half-Heusler lithium zinc nitride by GGA-PBEsol → length of lattice vector a 4.851 Å [measured: a = 4.89 Å (C1 type, ordered)]
HfZrN2Cl2, Te substituting for Cl (next to 3 Hf and 3 N) in a sheet, 1 in 8 by GGA-PBEsol → length of lattice vector a 3.572 Å, height difference Δz between the highest and lowest atoms 6.676 Å, doped-site bond distance d_avg, averaged over the 6 nearest neighbours 3.242 Å, ΔA_atom/A_atom 0.131 %
InGa₃SeS₃ in P3m1, P substitutional on Se, site fraction 1/4 by PBE+D3(BJ) → length of lattice vector a 3.718 Å, lattice parameter c 15.49 Å, doped-site bond distance d_avg, averaged over the 3 nearest neighbours 2.312 Å, relative change in mean atomic volume -1.607 %
Sr₂AsH in P4/mmm by GGA-PBEsol → length of lattice vector a 5.024 Å, lattice parameter c 4.036 Å
CuPt-ordered InGaSb2 in R3m, Cd substituting for Ga, under -1.5% of biaxial strain in the (0001) plane ({111} on the underlying cubic axes), 1 in 7 by GGA-PBEsol → length of lattice vector a 4.400 Å, lattice parameter c 22.29 Å, doped-site bond distance d_avg, averaged over the 4 nearest neighbours 2.765 Å, relative change in mean atomic volume 0.676 %
ScZrGa₂Ge₂ in C2, Hf substitutional on Sc, site fraction 1/6 by r²SCAN → length of lattice vector a 3.874 Å, b 13.95 Å, lattice parameter c 3.962 Å, doped-site bond distance d_avg, averaged over the 12 nearest neighbours 2.970 Å, relative change in mean atomic volume -0.116 %
SrCuO₂ in Cmcm, Ba substitutional on Sr, site fraction 1/8 by GGA-PBEsol → length of lattice vector a 3.623 Å, b 16.04 Å, lattice parameter c 3.932 Å, doped-site bond distance d_avg, averaged over the 7 nearest neighbours 2.692 Å, relative change in mean atomic volume 1.857 %
In₂AlAsSb₂ in P3m1, at a (0001) biaxial strain of +2%, indices referred to the ordered structure's axes by GGA-PBEsol → length of lattice vector a 4.516 Å, lattice parameter c 10.70 Å
indium(I) tetrafluoroborate (InBF₄) in Pnma by r²SCAN → length of lattice vector a 9.011 Å, b 5.593 Å, lattice parameter c 7.235 Å [measured: a = 9.173, b = 5.727, c = 7.349 Å (diffraction, on the paper's own axes)]
Li₂TaNbO₆ in R3, W substitutional on Nb, site fraction 1/4 by GGA-PBEsol → length of lattice vector a 5.141 Å, lattice parameter c 13.75 Å, doped-site bond distance d_avg, averaged over the 6 nearest neighbours 1.940 Å, relative change in mean atomic volume -0.154 %
Cd₅ZnSe₃Te₃ in Cm by r²SCAN → length of lattice vector a 16.50 Å, b 4.432 Å, lattice parameter c 10.53 Å, ρ_calc 5.589 g/cm^3, average nearest-neighbor distance 2.663 Å, lattice parameter β (conventional cell) 105.6 degrees
MgCdZn2O4 in Amm2 by GGA-PBE → length of lattice vector a 3.349 Å, b 7.975 Å, lattice parameter c 8.352 Å, ρ_calc 4.934 g/cm^3, average nearest-neighbor distance 2.011 Å, smallest interatomic separation 1.991 Å
GeSi3C3Sn in P3m1 by r²SCAN → length of lattice vector a 3.381 Å, lattice parameter c 11.38 Å
Co in Fm-3m by r²SCAN → length of lattice vector a 3.514 Å [measured: a = 3.54 Å (fcc, 300 K)]
Tl₂HF, isolated sheet by GGA-PBE → length of lattice vector a 3.779 Å, height difference Δz between the highest and lowest atoms 3.007 Å, average bond length from F to its 5 closest atoms 2.673 Å, average bond length from H to its 5 closest atoms 2.671 Å
cryolite-type Na₃ScCl₆ by GGA-PBE → length of lattice vector a 6.785 Å, b 7.206 Å, lattice parameter c 12.13 Å
WMoSe₄ in P-6m2, Cr substitutional on W, +2.4% (0001) epitaxial strain, dopant fraction 1/4 by rev-vdW-DF2 (remark: doubtful) → length of lattice vector a 3.358 Å, lattice parameter c 12.90 Å, doped-site bond distance d_avg, averaged over the 6 nearest neighbours 2.484 Å, relative change in mean atomic volume -0.480 %
Ti₂NbMoAl₁₂ in Pmmm, Ge substitutional on Al (site 5 of 6), site fraction 1/24 by GGA-PBEsol → length of lattice vector a 3.799 Å, b 7.587 Å, lattice parameter c 8.524 Å, doped-site bond distance d_avg, averaged over the 12 nearest neighbours 2.794 Å, relative change in mean atomic volume -0.171 %
Ca2Pb3Sn3 in P-4m2 by GGA-PBEsol → length of lattice vector a 4.793 Å, lattice parameter c 9.525 Å
SnSiO4 in Cmmm, under +1.5% of biaxial strain in the (001) plane ({001} on the underlying tetragonal axes) by GGA-PBEsol → length of lattice vector a 6.370 Å, b 6.533 Å, lattice parameter c 2.928 Å
GeS in R3m by rVV10 → length of lattice vector a 3.842 Å, lattice parameter c 10.26 Å, ρ_calc 3.976 g/cm^3, average nearest-neighbor distance 2.570 Å, average bond length from S to its 3 closest atoms 2.570 Å [measured: GeS (amorphous): density 3.31 g/cm³ (red-brown form, specific gravity)]
HfSiTe in P4/nmm by r²SCAN+D3(BJ) → length of lattice vector a 3.636 Å, lattice parameter c 9.929 Å [measured: a = 3.67, c = 9.73 Å]
cesium peroxide (CsO) in Immm by r²SCAN → length of lattice vector a 4.338 Å, b 6.451 Å, lattice parameter c 7.556 Å [measured: a = 4.322 Å (experimental cell quoted beside DFT, on the paper's own axes)]
FeTi₂S₂Se₂ in C2/m by GGA-PBEsol → length of lattice vector a 12.42 Å, b 3.370 Å, lattice parameter c 5.819 Å, ρ_calc 5.662 g/cm^3, average nearest-neighbor distance 2.350 Å, lattice parameter β (conventional cell) 115.8 degrees